S5 V2 [P2₁/m] by PET-MAD-S 1.6+D3(BJ) (machine-learned potential) → shear modulus (Hill average) 20.97 GPa, Young's modulus (Hill average) 53.77 GPa, Poisson's ratio (Hill average) 0.282
As4 Ba3 P2 Sr3 [P6̄2m] by PBEsol → elastic constant C33 66.62 GPa, elastic constant C44 27.24 GPa, Poisson's ratio (Hill average) 0.281, longitudinal speed of sound in a polycrystal 3.932 km/s, transverse speed of sound in a polycrystal 2.172 km/s, elastic Debye temperature 228.2 K
AuNiSn [P4/nmm], on the lattice of CuNiSn by r²SCAN → density of states within about 0.2 eV of the Fermi level 0.528 states/eV per atom, Drude plasma energy (mean over directions) 6.987 eV, Drude plasma energy (in the basal plane) 6.867 eV, Drude plasma energy (along c) 7.221 eV, resistivity times mean free path, ρλ (mean over directions) 8.059 10⁻¹⁶ Ω m², resistivity times mean free path, ρλ (in the basal plane) 7.886 10⁻¹⁶ Ω m²
Ti2GeN [R-3m] by r²SCAN+D3(BJ)-ATM (remark: doubtful: the average over energy may be far from the value at the Fermi level itself, and can even change the other way) → density of states within about 0.2 eV of the Fermi level 0.600 states/eV per atom, mean Fermi velocity 4.242 10⁵ m/s
gamma-TiAl [P4/mmm] by PBEsol → resistivity from phonons at 300 K (in the basal plane) 16.32 μΩ cm, resistivity from phonons at 300 K (along c) 29.68 μΩ cm, electron-phonon coupling constant λ 0.426, electrons' mean free path at 300 K 5.170 nm [measured: TiAl (phase not stated): resistivity 48.5 μΩ cm (fused sample)]
C1 N2 Nb2 Ta1 [Cm] by WC → density of states within about 0.2 eV of the Fermi level 0.461 states/eV per atom
SrCa3Pb2Sn2O12 [P1] by r²SCAN → volume 13.3 Å³ per atom
CsAgSeF6 [P312] by PBEsol+D3(BJ) → volume 20.2 Å³ per atom
Cs2WO2S2 [C2/c], -1.5% biaxial strain in the (001) plane by r²SCAN → lowest optical phonon at the zone centre (negative if imaginary) 23.63 cm⁻¹, mean electronic relative permittivity 3.146, long-wavelength refractive index (mean over directions) 1.774
BaAu2SnTe4 [I222] by rev-vdW-DF2 → volume 35.2 Å³ per atom
Ni2 Rh1 Ta1 [I4/mmm] by PBEsol → energy of formation -0.42 eV per atom
Ge6 S1 Se1 Te4 [P3m1], under biaxial strain of -2% in the (0001) plane by r²SCAN+rVV10 → computed band gap 0.15 eV
Hf2 N1 Zn1 [P6₃/mmc], under 6 GPa by SCAN+rVV10 → density of states within about 0.2 eV of the Fermi level 0.376 states/eV per atom
Mg2 Se1 Te1 [P4̄m2] by PBEsol on HSE06 bands+SOC → electron mobility at 300 K (mean over directions) 288.4 cm²/(V s), electron mobility at 300 K (in the basal plane) 279.3 cm²/(V s), electron mobility at 300 K (along c) 306.6 cm²/(V s), hole mobility at 300 K (mean over directions) 42.92 cm²/(V s), hole mobility at 300 K (in the basal plane) 53.35 cm²/(V s), hole mobility at 300 K (along c) 22.06 cm²/(V s)
Al1 Ba1 O8 P2 [P3̄m1] by LDA → volume 12.9 Å³ per atom
Ba1 Ca1 O8 W2 [I4̄] by PBEsol → static permittivity 11.8
Ga3AlNP3 [Pmm2] by r²SCAN (remark: without LO-TO splitting) → top optical phonon 509 cm⁻¹
Cd5 Hg1 Te8 Zn2 [P3m1] by PBEsol → volume 32.6 Å³ per atom
ScZnGaIn [Pmmm] by LDA → volume 17.4 Å³ per atom
Al1 Ga3 N3 Sb1 [P3m1] by PET-OMat-S (machine-learned potential) (remark: doubtful: the cell is unstable against strain in DFT) → elastic constant C11 195.5 GPa, elastic constant C12 75.87 GPa, elastic constant C13 26.59 GPa, elastic constant C33 62.47 GPa, elastic constant C44 -77.92 GPa
Se1 Zn1, under biaxial strain of -1% in the (110) plane by PBEsol → lowest optical phonon at the zone centre (negative if imaginary) 212.5 cm⁻¹, mean lattice thermal conductivity at 300 K 20.30 W/(m K), mean lattice thermal conductivity at 300 K with a single isotope of each element 21.40 W/(m K) [measured: unstrained Se1 Zn1 (sphalerite, F-43m): thermal conductivity 19 W/(m K)]
δ-AuSn, under biaxial strain of +2.4% in the (0001) plane by WC (remark: doubtful) → energy relative to the unstrained cell 11.99 meV/atom
Ge1 In2 La3 [P3̄m1] by HSE06 → energy of formation -0.67 eV per atom
L21 TaNi₂Ga by r²SCAN → volume 13.0 Å³ per atom [measured: volume 13.05 Å³/atom (diffraction)]
Cd1 Mg2 Se4 Zn1 [Cm] by PBEsol → energy of formation -0.90 eV per atom
Al3 As2 Sb1 [P6₃mc] by PBEsol (remark: without LO-TO splitting) → top optical phonon 375 cm⁻¹
In4 S3 Sb2 [P3̄m1] by TASK → density of states within about 0.2 eV of the Fermi level 0.292 states/eV per atom
Au1 Rb1 Se1 [Cmcm] by BEEF-vdW → energy of formation -0.80 eV per atom
Li3 Se2 Te2 V1 [Cmm2] by PBEsol → volume 30.7 Å³ per atom
Fr1 H1 Ni1 [Cmcm] by HSE06 → lowest optical phonon at the zone centre (negative if imaginary) 32.29 cm⁻¹
Ge1 Pb2 Si7 [Imm2] by PET-OMat-S (machine-learned potential) → shear modulus (Hill average) 33.44 GPa, Young's modulus (Hill average) 84.97 GPa, Poisson's ratio (Hill average) 0.271, longitudinal speed of sound in a polycrystal 4.774 km/s, transverse speed of sound in a polycrystal 2.677 km/s, elastic Debye temperature 306.1 K
Al1 As3 Ga2 [I4̄m2] by r²SCAN → volume 22.8 Å³ per atom